DFT results

PBE+D3(BJ) predicts that Cs2AgSbCl6 double perovskite (space group Fm-3m) has a calculated minimum direct band gap of 2.339 eV. rev-vdW-DF2 gives WMo3Se5Te3 (space group P3m1) (at 2 GPa) a lattice constant a of 3.363 Å, a unit cell dimension c of 26.11 Å, a density of 8.109 g cm⁻³, a mean nearest-neighbour distance of 2.586 Å, a distance from molybdenum to the closest atom in its first coordination shell of 2.538 Å and a distance from Mo to its farthest first-shell neighbor of 2.710 Å. GFN1-xTB (tight binding) gives WNbSe4 (space group P-6m2) (remark: without LO-TO splitting) a highest phonon wavenumber at q = 0 (without LO–TO splitting) of 296 cm-1. DFT-PBE predicts that BiSnInAg9 (space group P3m1) ((0001)-plane biaxial strain: +2%, cell clamped out of plane) has a mean nearest-neighbour distance of 3.015 Å, a distance from tin to the closest atom in its first coordination shell of 3.015 Å and a distance from Sn to its farthest first-shell neighbor of 3.102 Å. Experiment gives ZnGeN2 (Pna21) a band gap of 3.4 eV (vapor-liquid-solid grown, photoluminescence). GLLB-SC predicts that beta-NaFeO2-type ZnGeN2 has a calculated minimum direct band gap of 2.697 eV. PBE+D3(BJ) gives V3ReS6Se2 (space group P3m1) a cell volume per atom of 16.9 Å3/atom. DFT-PBEsol gives Mg3PSb (space group P3m1) a lowest q = 0 optical phonon frequency ν_opt (minus sign if imaginary) of 108.7 cm-1. DFT-PBEsol predicts that Pt7NiGe3Si5 (space group Pm) (-1.2% biaxial strain in the (001) plane) has an average DOS within approximately ±0.4 eV of the Fermi level of 0.288 states/eV per atom, an E(ε) − E(0) of 3.640 meV per atom and a mean in-plane stress σ∥ (positive = tensile) of -3.071 GPa. DFT-PBE gives Sb (space group R-3) an average DOS within approximately ±0.2 eV of the Fermi level of 0.379 states/eV per atom. SevenNet-l3i5+D3(BJ) (machine-learned potential) gives ordered GaTe0.25Se0.75 (space group P3m1) (+2.4% uniaxial deformation along [11-20]) a lowest q = 0 optical phonon frequency ν_opt (minus sign if imaginary) of 14.13 cm-1. In the lab, unstrained InSb (zincblende, F-43m) shows a highest zone-centre phonon of 179.6 cm⁻¹ (300 K, polarized micro-Raman). PET-OMat-S (machine-learned potential) predicts that wurtzite InSb (+2.4% uniaxial deformation along [11-20]) (remark: without LO-TO splitting) has a highest phonon wavenumber at q = 0 (without LO–TO splitting) of 162 cm-1. vdW-DF gives Ta2Ag (space group Cmmm) (on the lattice of Mo2Ag) a calculated band gap of 0.00 eV. DFT-PBE predicts that Ga2AlPAs2 (space group I-4m2) (+1% biaxial strain in the (001) plane) (remark: doubtful) has a static dielectric constant of 14.1. DFT-PBE predicts that CsAgF3 perovskite (space group I4/mcm) (+2.25% uniaxial strain along [110], other dimensions held) has a mean nearest-neighbour distance of 2.321 Å, a distance from silver to the closest atom in its first coordination shell of 2.078 Å and a distance from Ag to its farthest first-shell neighbor of 2.223 Å. DFT-PBE gives Cd3Ni4Si3 (space group Pm) a calculated band gap of 0.00 eV. PBE+D3 gives a free-standing 2D crystal of MgSnO2 (+3% uniaxial strain along the shortest lattice vector) a calculated minimum direct band gap of 3.054 eV. DFT-r2SCAN gives AlSc2N3 (space group P-3m1) a lowest q = 0 optical phonon frequency ν_opt (minus sign if imaginary) of 186.6 cm-1, a direction-averaged optical dielectric constant of 8.036 and a n_avg (long-wavelength limit, mean over directions) of 2.835. MACE-MPA-0 (machine-learned potential) predicts that CuIr (space group P-6m2) has a polycrystalline shear modulus in the Voigt-Reuss-Hill approximation of 91.86 GPa, a VRH-averaged elastic modulus E of 244.9 GPa, an elastic stiffness coefficient c11 of 443.6 GPa, an elastic stiffness coefficient c12 of 234.4 GPa, an elastic stiffness coefficient c13 of 137.9 GPa and an elastic stiffness coefficient c33 of 340.3 GPa. DFT (LDA) gives FeCoNi2B2 (space group Fmm2) an average DOS within approximately ±0.2 eV of the Fermi level of 0.874 states/eV per atom, a spin polarization P close to the Fermi level of -40.53 % and a max. atomic spin moment ms of 2.223 μB. DFT-PBE predicts that ordered MgSe0.25Te0.75 (space group Cm) ((001) plane strained biaxially by +1.5%) has a lattice constant a of 16.86 Å, a unit-cell edge length b of 4.586 Å, a unit cell dimension c of 7.746 Å, a density of 3.541 g cm⁻³, a mean nearest-neighbour distance of 2.720 Å and a distance from selenium to the closest atom in its first coordination shell of 2.639 Å. DFT (LDA) predicts that α-LiH2N (space group I-4) has a me* of 0.54 m0. DFT (LDA) gives AlZnMn2 (space group P4/mmm) a magnetization M of 1.19 Bohr magnetons per atom. SevenNet-l3i5 (machine-learned potential) predicts that SnZrSrBaO6 (space group F-43m) has a cell volume per atom of 14.7 Å3/atom. PBE+D3(BJ) predicts that a free-standing 2D crystal of GaSbSeTe2 (remark: doubtful) has an ionization potential of 4.67 eV. DFT-PBEsol predicts that GaInMn6N2 (space group P4/mmm) ((001) plane strained biaxially by -4.5%) has a calculated band gap of 0.00 eV. SevenNet-0 (machine-learned potential) gives ordered W0.5Mo0.5N (space group P-3m1) ((11-20)-plane biaxial strain: +2%, cell clamped out of plane) an E(ε) − E(0) of 22.48 meV per atom and a mean in-plane stress σ∥ (positive = tensile) of 16.76 GPa. HSE03 predicts that a free-standing 2D crystal of ordered In0.5Ga0.5S (using the InGaSe2 cell parameters) has an ionization potential of 6.54 eV. As measured, Si (Fd-3m) has a longitudinal speed of sound of 8.929 km/s (298 K, quasi-isotropic), a transverse speed of sound of 5.32 km/s (298 K, quasi-isotropic) and a Debye temperature of 645 K (compiled low-temperature limit). DFT-PBE predicts that hexagonal diamond Si has a longitudinal acoustic velocity (polycrystalline average) of 8.663 km s⁻¹, a polycrystalline transverse sound velocity of 5.203 km s⁻¹ and a Debye temperature ΘD from the average sound velocity of 626.9 K. DFT-PBEsol predicts that Ag2LiP (space group Fm-3m) has a formation energy per atom of -0.15 eV/atom. DFT-PBE gives Ni4GeSi3 (space group R3) (-2% biaxial strain in the (0001) plane) a lattice constant a of 6.305 Å, a unit cell dimension c of 8.204 Å, a density of 6.908 g cm⁻³, a mean nearest-neighbour distance of 2.364 Å, a distance from germanium to the closest atom in its first coordination shell of 2.463 Å and a distance from Ge to its farthest first-shell neighbor of 2.507 Å. PW91 predicts that ordered W0.5Mo0.5Te2 (space group P-6m2) has a me* of 0.47 m0. DFT (LDA) predicts that MgZnO2 (space group P3m1) has an energy relative to the Cm phase of 0.77 meV per atom.